GGA-PBEsol gives In2GaAlP4 (space group Cm) (remark: without LO-TO splitting) an ω_max(Γ) of 425 1/cm. GGA-PBEsol gives tetragonal PtNiGa2 (space group P4/mmm, #123) (remark: doubtful) a lattice parameter c of 5.942 angstrom. GGA-PBEsol predicts that tetragonal CoNiAl2 (space group P4/mmm, #123) (at 16 GPa) has a DOS within ~0.2 eV of EF of 0.515 states/eV per atom and an average vF of 4.086 10⁵ m/s. In experiments on GaAlO3 (alloy, R-3c), the band gap is 6.45 eV (film, XPS energy-loss onset). GGA-PBEsol gives rhombohedral GaAlO3 (space group R3m, #160) (+2% biaxial strain in the (0001) plane) a computed band gap Eg of 2.39 eV.